Computed values

| compound | symmetry | case | method | remark | result | observed |
|---|---|---|---|---|---|---|
| rocksalt HfC | Fm3̄m, #225 | biaxial ε_∥ = +1%, (001) plane | DFT-PBEsol | - | resistivity from phonons at 300 K (in the basal plane) 14.44 μΩ cm; resistivity from phonons at 300 K (along c) 13.85 μΩ cm; electron-phonon coupling constant λ 0.185; electrons' mean free path at 300 K 22.44 nm | unstrained HfC (Fm-3m): resistivity = 37 μΩ cm (298 K); unstrained HfC (cubic (A1), Fm-3m): resistivity = 37 μΩ cm |
| TiNbC₂ | P4/mmm, #123 | 1/1 superlattice | DFT (r2SCAN) | - | resistivity from phonons at 300 K (in the basal plane) 19.22 μΩ cm; resistivity from phonons at 300 K (along c) 17.16 μΩ cm; electron-phonon coupling constant λ 0.584; electrons' mean free path at 300 K 5.568 nm | - |
| AlB2-type HfB₂ | P6/mmm, #191 | -1.6% axial strain in the [0001] direction | DFT-PBEsol | - | resistivity from phonons at 300 K (in the basal plane) 4.308 μΩ cm; resistivity from phonons at 300 K (along c) 5.412 μΩ cm; electron-phonon coupling constant λ 0.121; electrons' mean free path at 300 K 50.56 nm | unstrained HfB2 (hexagonal, P6/mmm): resistivity = 9 μΩ cm, resistivity = 8.8 μΩ cm (298 K) |
| Hf2Au | I4/mmm | +2.4% biaxial strain in the (001) plane, other dimensions held | DFT-PBEsol | - | resistivity from phonons at 300 K (in the basal plane) 36.63 μΩ cm; resistivity from phonons at 300 K (along c) 42.31 μΩ cm; electron-phonon coupling constant λ 0.416; electrons' mean free path at 300 K 6.727 nm | - |
| RuAgRh2 | P3m1 | on the lattice of RuAgCu2 | DFT-PBEsol | - | resistivity from phonons at 300 K (in the basal plane) 11.24 μΩ cm; resistivity from phonons at 300 K (along c) 20.90 μΩ cm; electron-phonon coupling constant λ 0.419; electrons' mean free path at 300 K 5.265 nm | - |
| shandite-type Ni3Sn2S2 | R-3m | - | DFT-PBEsol | - | resistivity from phonons at 300 K (in the basal plane) 34.59 μΩ cm; resistivity from phonons at 300 K (along c) 80.10 μΩ cm; electron-phonon coupling constant λ 0.398; electrons' mean free path at 300 K 5.850 nm | resistivity = 40 μΩ cm (polycrystal, 98% dense, 300 K, Linseis LSR3-800) |
| SrAl₂Ge₂ | P3̄m1, #164 | at the lattice parameters of SrAl₂Si₂ | DFT-PBEsol | doubtful | resistivity from phonons at 300 K (in the basal plane) 51.28 μΩ cm; resistivity from phonons at 300 K (along c) 151.4 μΩ cm; electron-phonon coupling constant λ 0.193; electrons' mean free path at 300 K 14.45 nm | - |
| L12 MgAg3 | Pm-3m | -2.4% biaxial strain in the (001) plane, other dimensions held | DFT-PBEsol | - | resistivity from phonons at 300 K (in the basal plane) 2.731 μΩ cm; resistivity from phonons at 300 K (along c) 2.648 μΩ cm; electron-phonon coupling constant λ 0.160; electrons' mean free path at 300 K 31.96 nm | - |
| hexagonal ReB₂ | - | +1% uniaxial deformation along [0001], cell otherwise fixed | DFT-PBEsol | - | resistivity from phonons at 300 K (in the basal plane) 12.67 μΩ cm; resistivity from phonons at 300 K (along c) 2.985 μΩ cm; electron-phonon coupling constant λ 0.226; electrons' mean free path at 300 K 17.19 nm | - |
| PtCoO₂ | R3̄m, #166 | biaxial ε_∥ = +3%, (0001) plane | DFT-PBEsol | - | resistivity from phonons at 300 K (in the basal plane) 2.920 μΩ cm; resistivity from phonons at 300 K (along c) 33790 μΩ cm; electron-phonon coupling constant λ 0.073; electrons' mean free path at 300 K 48.64 nm | unstrained PtCoO2 (delafossite 3R, R-3m): resistivity = 1.8 μΩ cm (single crystal, in the basal plane, 295 K, electrical transport) |
| LaNi₂B₂C | I4/mmm, #139 | - | DFT-PBEsol | - | resistivity from phonons at 300 K (in the basal plane) 12.84 μΩ cm; resistivity from phonons at 300 K (along c) 21.62 μΩ cm; electron-phonon coupling constant λ 0.292; electrons' mean free path at 300 K 8.886 nm | - |
| HfRhCoAl | P4mm, #99 | at the lattice parameters of TiRhCoAl | DFT (r2SCAN) | - | resistivity from phonons at 300 K (in the basal plane) 25.11 μΩ cm; resistivity from phonons at 300 K (along c) 25.87 μΩ cm; electrons' mean free path at 300 K 9.140 nm | - |